compound  space group  system  functional  remark  result  measured
Al3GaPAsSb2  Amm2  -  r2SCAN-L  -  calculated minimum direct band gap 0.556 eV  -
Ag3BiTe4  I4/mmm  -  mBEEF  -  density of states within about 0.2 eV of the Fermi energy 0.562 states/eV per atom  -
monoclinic NbBi₂KO₆  C2/m  -  r2SCAN+rVV10+SOC  doubtful  m_e* 1.22 m_e  -
tetragonal CuSrCl₄  I4/mcm  -  PET-OMat-S+D3(BJ) (machine-learned potential)  not the ground state  ΔH_f -1.73 eV/atom  -
TiRu2Ge  Fm-3m  -  PBEsol  -  density of states within about 0.2 eV of the Fermi energy 0.046 states/eV per atom; Voigt–Reuss–Hill shear modulus 127.2 GPa; polycrystalline Young's modulus (Hill) 326.8 GPa; C11 439.3 GPa; C12 159.6 GPa; C44 119.4 GPa  -
Cu3N  Pm-3m  -  SevenNet-l3i5 (machine-learned potential)  -  cell volume per atom 13.9 Å³/atom  volume = 13.87 Å³/atom (diffraction)
orthorhombic ZnAu₂SiS₄  Pmn2₁  -  r2SCAN+rVV10  -  calculated minimum direct band gap 1.887 eV  -
tetragonal MgPt₂Sc₃  P4/mmm  -  vdW-DF-C09  -  cell volume per atom 18.6 Å³/atom  -
rhombohedral Al₄InP₄As  R3m  -  vdW-DF-C09  doubtful: it includes the strain energy of another functional's geometry  ΔH_f -0.47 eV/atom  -
monoclinic HgCdMgTe₃  Cm  -  M06-2X  -  calculated electronic band gap 3.63 eV  -
hexagonal Au₃Nb₄  P6/mmm  on the lattice of Nb4Cu3  PBEsol  without LO-TO splitting  highest phonon wavenumber at q = 0 (without LO–TO splitting) 380 cm^-1  -
monoclinic SnIrSe₄  C2/m  +1.6% biaxial strain in the (100) plane  rVV10  -  density of states within about 0.2 eV of the Fermi energy 0.688 states/eV per atom; E(ε) − E(0) 4.939 meV/atom; mean in-plane stress σ_∥ (positive = tensile) 2.005 GPa  -